Computed values

Compound	Space group	Theory	Result	experiment
Al5Ga3Ge6SiAs9 (10-3) surface	Cm	r2SCAN	surface energy 0.75 J/m²	-
BiLu3S6	Ia-3	r2SCAN	net moment 0.00 μB per atom	-
Ga3Ag5Te8	P-4	r2SCAN	energy of formation -0.24 eV per atom	-
ZnMgO2	R-3m	HSE06	calculated band gap 4.47 eV	ZnMgO2 (alloy, P63mc): band gap = 4.5 eV (film)